Computed values

| crystal | space group | theory | result | experimental value |
|---|---|---|---|---|
| K$_{2}$PtF$_{6}$ | P$\bar{3}$m1 | DFT (PBEsol) | frequency of the lowest Γ-point optical mode (negative values denote imaginary frequencies) 31.43 cm^-1; ε$_{∞}$ (isotropic average) 2.442; direction-averaged n(0) 1.563; refractive index difference n$_{e}$ − n$_{o}$ -0.047 | refractive index = 1.5 (powder, at 589 nm, along c, grain immersion in white light) |
| Cu2GeTe3 | Fdd2 | DFT (r2SCAN) | mass per unit volume 6.009 g/cc; average nearest-neighbor distance 2.566 Å; lattice constant a 8.476 Å; lattice parameter b 25.39 Å; length of lattice vector c 11.97 Å; minimum pair distance r$_{min}$ around Cu sites 2.547 Å | Cu2GeTe3 (phase not stated): density = 5.92 g/cm³ |